| Compound | Space group | Case | Functional | Remark | Result | observed |
|---|---|---|---|---|---|---|
| FeCs₂AsI | Ima2 | - | DFT (LDA) | - | magnetization M 0.4 μB per atom | - |
| Ge₃Zr₂TiO₉ | Amm2 | - | DFT-PBE | - | computed Eg^dir 2.744 eV | - |
| ordered InP₀.₂₅As₀.₇₅ | Amm2 | - | DFT-PBEsol | - | bulk elastic modulus 58 GPa | - |
| NbAs | I41md | - | PET-OMat-S (machine-learned potential) | - | bulk elastic modulus 161 GPa | bulk modulus = 179.6 GPa (tetragonal, powder, 300 K, high-pressure XRD) |
| W₆Ta | C2/m | -2.4% biaxial strain in the (001) plane | r²SCAN+SOC | - | computed electronic band gap 0.0 eV | - |
| HgLi₃ | Fm3̄m | - | MACE-MPA-0 (machine-learned potential) | - | V/N 18 Å3/atom | volume = 17.65 Å³/atom (diffraction) |
| β-MnB | - | -1% uniaxial strain along [100] | DFT-PBE | - | maximum distance from Mn to its first-shell neighbors 2.230 Å; average Poisson strain 0.253 % | - |
| ZnSiN₂ | P3m1 | - | DFT-PBE | doubtful: it includes the strain energy of another functional's geometry | enthalpy of formation -0.4 eV/atom | - |
| TaAlSr₂O₆ | R3̄ | - | DFT-PBEsol | - | enthalpy of formation -3.2 eV/atom | - |
| CoRuMo₄ | R3̄m | - | PET-OMat-S (machine-learned potential) | - | enthalpy of formation 0.6 eV/atom | - |
| double perovskite InCs₂SbBr₆ | - | - | DFT-PBE | - | bulk elastic modulus 20 GPa | - |
| Li2Ca4ZnCd | R-3m | +3% biaxial strain in the (0001) plane | DFT-PBEsol | - | V/N 28 Å3/atom | - |
| Cs4ZrSnI12 | R-3m | +0.75% biaxial strain in the (11-20) plane | rev-vdW-DF2 | doubtful | orientationally averaged effective hole mass (harmonic average) 1.016 m0 | - |
| HfTi3O8 | Cm | +1.2% biaxial strain in the (010) plane | DFT-PBEsol | - | orientationally averaged effective hole mass (harmonic average) 3.284 m0; energy difference ΔE with respect to the unstrained lattice 3.453 meV per atom; direction-averaged in-plane stress σip (positive for tension) 3.840 GPa | - |
| Cd3Mn2O7 | I4/mmm | - | PBE+U | - | V/N 11 Å3/atom | - |
| AlCu₂Ag | P3m1 | at 7.5 GPa | DFT-PBEsol | - | length of lattice vector a 4.166 Å; c lattice constant 10.28 Å; theoretical density 8.447 g/cc; average nearest-neighbor distance 2.479 Å; min. Ag–1NN distance 2.538 Å; maximum distance from Ag to its first-shell neighbors 3.077 Å | - |